Calculated properties

HSE06 predicts that beta-O$_2$Pb has a lattice constant a of 4.977 Å and a lattice constant c of 3.359 Å. As measured, it has a = 4.91, c = 3.385 Å (β, rutile).
revTPSS gives γ′-Ni3Al (Pm-3m) a volume of 10.8 Å³/atom.
B3LYP predicts that orthorhombic NiO$_4$S (Cmcm) has a spin moment of Ni of 1.72 μB. In experiments on NiO4S (Cmcm), the ordered moment is 2.1 μB (CrVO4 type, for Ni, neutron diffraction).
revTPSS gives orthorhombic In$_4$Se$_3$ (Pnnm) a volume of 27.3 Å³/atom.
PBEsol gives smithsonite (ZnCO3) (R-3c) a bulk modulus of 131 GPa. Measurements on it find a bulk modulus of 124 GPa.
PET-MAD (a learned potential that was trained on r2SCAN), at its own relaxed structure and not DFT's gives farringtonite (Mg$_3$O$_8$P$_2$) a volume of 12.2 Å³/atom. Experiment gives it a volume of 10.99 Å³/atom (diffraction).
revPBE+D3 gives orthorhombic N$_3$PZn$_2$ (Cmc2$_1$) a volume of 10.4 Å³/atom.
r2SCAN+rVV10 with independent particles and r2SCAN+rVV10's gap, at 589 nm gives 2H-S$_2$Sn (P$\bar{3}$m1) (based on the r²SCAN-rVV10 crystal structure) a refractive index of 3.09 and a birefringence of 0.0395. Experimentally, it has a refractive index of 2.16 (at 589 nm, least principal value) and a size of the birefringence of 0.69 (CdI2 type, single crystal, at 690 nm).